DFT results

crystal & symmetry & case & functional & remark & result & measured \\
\hline
M'-LuTaO$_{4}$ & P2/c & +3% isotropic strain within the (001) plane & LAK & - & theoretical electronic band gap 4.8 eV & - \\
Br5 Cs1 I1 Pd1 Rb1 & Imm2 & - & r2SCAN & - & formation energy per atom -1.3 eV per atom & - \\
monoclinic Sn$_{2}$Ge$_{2}$SSe$_{7}$ & Cm & - & rev-vdW-DF2 & doubtful: the gap is so narrow that the bands may be crossed or inverted & theoretical smallest direct gap 0.135 eV & - \\
Sn3S5Se & P3m1 & at 0.5 GPa & LDA & - & volume 22 A^3/atom & - \\
monoclinic GeSi$_{7}$ & Pm & strained +1.5% in shear between [010] and [100] & GFN1-xTB (tight binding) & without LO-TO splitting & highest optical phonon frequency at Γ 444 1/cm & - \\
orthorhombic BC$_{2}$N & Pmm2 & -2.25% biaxial strain parallel to (100), zero out-of-plane strain & TASK & - & theoretical smallest direct gap 2.319 eV & - \\
trigonal MoSSe & P$\bar{3}$m1 & - & r2SCAN+rVV10 & - & theoretical smallest direct gap 1.698 eV & - \\
trigonal VI$_{2}$ & P$\bar{3}$m1 & - & PBEsol & - & theoretical electronic band gap 0.8 eV & - \\
fluorite CdF2 & Fm-3m & +0.8% biaxial strain in the (111) plane & LDA & - & volume 12 A^3/atom & unstrained CdF2 (Fm-3m): volume 13.03 Å³/atom (diffraction) \\
PbGe9 & Imm2 & - & PET-OMat-S (machine-learned potential) & - & volume 26 A^3/atom & - \\
InI & - & sheet & PBE & - & m$_{h}$* (harmonic average over directions) 0.288 m₀; average in-plane Young's modulus of the sheet 13.16 N/m & - \\
half-Heusler LiZnAs & - & - & revPBE & - & conduction-band effective mass 0.04 m₀ & - \\